First-principles data

| formula | space group | case | lab value | theory | remark | cell volume per atom [Å3/atom] |
|---|---|---|---|---|---|---|
| HfCuZn6 | P4/mmm | - | - | r²SCAN | - | 14.5 |
| Ti4InC2P | P-6m2 | - | - | r2SCAN+SOC | - | 13.8 |
| tetragonal V$_2$RhSi$_2$ | P4/mbm | - | - | r²SCAN | - | 13.1 |
| rhombohedral Sb$_2$Se$_2$Te | R$\bar{3}$m | -1% uniaxial strain parallel to [0001] | unstrained Sb2Se2Te (R3m): volume 28.79 Å³/atom (diffraction) | rev-vdW-DF2 | - | 28.8 |
| monoclinic NbP$_2$ | C2/m | (001)-plane biaxial strain: -0.5% | - | HSE06 | - | 15.6 |
| MgPd2Ga | P4/mmm | - | - | TM | doubtful: it relaxed to a cell whose proportions differ from the given one's by over 8% | 14.7 |
| monoclinic CsNaZnO$_2$ | C2/c | - | - | HSE06 | - | 16.7 |
| orthorhombic Li$_4$CuNBrCl | Imm2 | - | - | HSE06 | - | 16.4 |
| trigonal CoNiCuAl$_2$ | P3m1 | - | - | AM05 | - | 12.9 |
| cubic Mg$_2$NiAu | Fm$\bar{3}$m | - | - | PBEsol | - | 15.4 |
| tetragonal CoNiP | P4/nmm | - | - | HSE06 | - | 10.8 |
| Ba2Cu3O5 | Cmmm | - | - | PBEsol | - | 14.6 |